optB88-vdW gives Zn4Se3S (space group Pm-3m) a density of states N(E) averaged over approximately EF ± 0.2 eV of 0.213 states/eV per atom, a Hill shear modulus of 41.39 GPa, a Young's modulus E in the Hill approximation of 105.0 GPa, an elastic constant C11 of 135.2 GPa, an elastic constant C12 of 45.54 GPa and an elastic constant C44 of 39.23 GPa.
PBE gives PtNiGe₂ (space group Pmc2₁) ((001) biaxial strain, ε = +2.4%) a density of states N(E) averaged over approximately EF ± 0.2 eV of 0.336 states/eV per atom and a mean biaxial stress (tension positive) of 3.409 GPa.
RPBE predicts that a freestanding sheet of Ga₂SeTe₂ (at the lattice parameters of Sb₂SeTe₂) (remark: doubtful) has a density of states N(E) averaged over approximately EF ± 0.2 eV of 0.580 states/eV per atom.
r2SCAN predicts that NiCu₅ (space group C2/m) ((001) biaxial strain, ε = +2%) has a density of states N(E) averaged over approximately EF ± 0.2 eV of 0.400 states/eV per atom, a strain energy Es of 8.424 meV per atom and a mean biaxial stress (tension positive) of 5.936 GPa.
LDA predicts that Si₅C₃Ge₂ (space group R3m) (remark: doubtful: the k-mesh, or the interpolation on it, may be too coarse) has a density of states N(E) averaged over approximately EF ± 0.2 eV of 0.214 states/eV per atom.
In the lab, Ti (P63/mmc) shows a plasma energy of 2.52 eV (Drude fit by eye to infrared optical constants). PBEsol predicts that Ti (space group Fm-3m) has a density of states N(E) averaged over approximately EF ± 0.2 eV of 1.653 states/eV per atom, an average electron speed at the Fermi level of 3.549 10⁵ m/s, a direction-averaged Drude plasma frequency of 6.022 eV, an orientation-averaged ρλ product of 5.270 10⁻¹⁶ Ω m² and a structural energy difference ΔE relative to the hcp phase of 56.73 meV per atom.
LDA gives ordered In₀.₅Al₀.₅P₀.₅Sb₀.₅ (space group P3m1) ((10-10) biaxial strain, ε = -1.6%) a density of states N(E) averaged over approximately EF ± 0.2 eV of 0.082 states/eV per atom.
TPSS gives ordered Sr₀.₅Ca₀.₅FeO₃ (space group P4/mmm) a density of states N(E) averaged over approximately EF ± 0.2 eV of 0.216 states/eV per atom, a spin polarization P close to the Fermi level of -30.38 % and a maximum site-projected spin moment of 2.841 μ_B.
PBEsol gives ZrN (space group P6₃/mmc) (-3% strain along [1-100], no Poisson relaxation) a density of states N(E) averaged over approximately EF ± 0.2 eV of 0.278 states/eV per atom.
PBEsol gives Al₂B₂N₃Sb (space group Amm2) (under 8 GPa pressure) a density of states N(E) averaged over approximately EF ± 0.2 eV of 0.165 states/eV per atom.
PBE gives AlB2P2As (space group P3m1) (+1% biaxial strain in the (10-10) plane) a density of states N(E) averaged over approximately EF ± 0.2 eV of 0.234 states/eV per atom.
r2SCAN gives LaPt₃B (space group P6/mmm) a density of states N(E) averaged over approximately EF ± 0.2 eV of 0.401 states/eV per atom.
PBE gives ordered TiGa₀.₅Al₀.₅ (space group Cmmm) (-0.75% uniaxial strain parallel to [010]) a density of states N(E) averaged over approximately EF ± 0.2 eV of 0.858 states/eV per atom, an average electron speed at the Fermi level of 3.216 10⁵ m/s, a strain energy Es of 0.429 meV per atom and a uniaxial stress (+ tensile, − compressive) of -0.865 GPa.
PBE gives TiNbC2 (space group R-3m) a density of states N(E) averaged over approximately EF ± 0.2 eV of 0.320 states/eV per atom, an average electron speed at the Fermi level of 6.074 10⁵ m/s, a direction-averaged Drude plasma frequency of 5.692 eV, an in-plane Drude plasma frequency of 5.644 eV, a bare c-axis plasma frequency ωp,c of 5.788 eV and an orientation-averaged ρλ product of 10.02 10⁻¹⁶ Ω m².
PBEsol gives Ti₃Ni₃GeSi₂ (space group P-62m) (under 12 GPa pressure) a density of states N(E) averaged over approximately EF ± 0.2 eV of 0.592 states/eV per atom.
LDA predicts that TiPt₂NiSi₄ (space group Pm) has a density of states N(E) averaged over approximately EF ± 0.2 eV of 0.581 states/eV per atom.
PBEsol+SOC predicts that La₂Ge (space group P6₃/mmc) has a density of states N(E) averaged over approximately EF ± 0.2 eV of 1.488 states/eV per atom.
LDA gives Ag3Cu3Sn2 (space group Amm2) (+1.6% biaxial strain in the (001) plane, other dimensions held) a density of states N(E) averaged over approximately EF ± 0.2 eV of 0.275 states/eV per atom.
r2SCAN gives ZrW₄N₅ (space group I4/m) (at the lattice parameters of ZrTi₄N₅) (remark: doubtful) a density of states N(E) averaged over approximately EF ± 0.2 eV of 0.325 states/eV per atom.
PBEsol gives WMoIrCoCu4 (space group Amm2) (+1% biaxial strain in the (001) plane, other dimensions held) a density of states N(E) averaged over approximately EF ± 0.2 eV of 0.969 states/eV per atom, a strain energy Es of 3.938 meV per atom and a mean biaxial stress (tension positive) of 5.054 GPa.
PBEsol predicts that AuIn (space group P4/mmm) has a density of states N(E) averaged over approximately EF ± 0.2 eV of 0.282 states/eV per atom and an average electron speed at the Fermi level of 12.37 10⁵ m/s.
In experiments on MnPtSn (cubic half-Heusler, F-43m), the ordered moment is 3.52 μB (for Mn, 2 K, powder neutron diffraction). revTPSS predicts that MnPtSn (space group P4₂/mmc) has a density of states N(E) averaged over approximately EF ± 0.2 eV of 0.436 states/eV per atom, a spin polarization P close to the Fermi level of -14.11 % and a maximum site-projected spin moment of 4.103 μ_B.
As measured, MnS (α, Fm-3m) at ambient pressure has an ordered moment of 5 μB (for Mn, low temperature, neutron diffraction). revPBE predicts that alpha-MnS (under 3 GPa pressure) (remark: not the ground state) has a density of states N(E) averaged over approximately EF ± 0.2 eV of 0.484 states/eV per atom, an average electron speed at the Fermi level of 5.434 10⁵ m/s, a spin polarization P close to the Fermi level of 2.37 % and a maximum site-projected spin moment of 4.074 μ_B.
r2SCAN gives a freestanding sheet of Hf₂VSe₆ a density of states N(E) averaged over approximately EF ± 0.2 eV of 0.342 states/eV per atom, a spin polarization P close to the Fermi level of 70.16 % and a maximum site-projected spin moment of 1.421 μ_B.